Computed values

K2Se6Sn2Zn (No. 130), on the r2SCAN+rVV10 structure by B3LYP → calculated direct band gap 2.84 eV
double perovskite barium nickel tungstate by HSE06 hybrid DFT → calculated direct band gap 4.72 eV [experiment: band gap = 3.2 eV (powder, UV-visible diffuse reflectance)]
potassium triniobate (KNb3O8) (No. 63) by BLYP → calculated direct band gap 2.78 eV
ClMoNa3O4 (No. 129), on the r2SCAN structure by QSGW with the vertex → calculated direct band gap 8.23 eV
Ba2NbO6Tb (No. 87) by HSE06+D3 (remark: 4f levels left out) → calculated direct band gap 4.74 eV
cubic barium stannate by HSE06 hybrid DFT → calculated direct band gap 3.03 eV [experiment: smallest direct gap = 3.57 eV (cubic perovskite, single crystal, 300 K, STEM-EELS)]
lithium metaborate (LiBO2) (No. 14) by PBE0 → calculated direct band gap 7.87 eV [experiment: optical gap = 7.56 eV (vacuum-UV transmission cutoff)]
chalcopyrite lithium gallium telluride by PBE0 → calculated direct band gap 3.22 eV [experiment: band gap = 2.41 eV (chalcopyrite, single crystal, 298 K)]